| crystal | symmetry | case | functional | result | expt. |
|---|---|---|---|---|---|
| ScSb3Se4Te2 | Pm | - | PET-OMat-S+D3(BJ) (machine-learned potential) | E_f -0.58 eV atom⁻¹ | - |
| Hf2ZrTaFe8 | P3m1 | - | MVS | DOS near EF (about ±0.4 eV) 0.555 states/eV per atom; spin polarisation near the Fermi level 17.20 %; max. atomic spin moment ms 2.661 μB | - |
| ordered In0.5Ga0.5N | Pc | - | r2SCAN meta-GGA | calculated largest energy gap near the Fermi level 0.876 eV; calculated occupied-unoccupied gap 0.876 eV | In0.5Ga0.5N (alloy, wurtzite, P63mc): band gap = 1.75 eV (film, 295 K, optical absorption) |
| BaIr2As2 | I4/mmm | (100) surface, 6.1 Å film | r2SCAN meta-GGA | work function φ 3.90 eV | - |